First-principles data

Hf1 O4 Ti1 (space group Pmc21, no. 26), neutral Hf-site vacancy, 24-atom cell by HSE06 → calculated widest band gap in the vicinity of the Fermi level 3.744 eV, calculated occupied-unoccupied gap 0.121 eV [experiment: Hf1 O4 Ti1 (orthorhombic, Pbcn): optical gap 3.42 eV (nanostructure, nanocrystalline sputtered film, allowed indirect transition, optical transmission)]
BiCuSeO (space group P4/nmm), neutral O vacancy, 32-atom cell by HSE03 → calculated widest band gap in the vicinity of the Fermi level 1.018 eV, calculated occupied-unoccupied gap 1.018 eV [experiment: undoped BiCuSeO (P4/nmm): band gap 0.82 eV (powder, infrared diffuse reflectance)]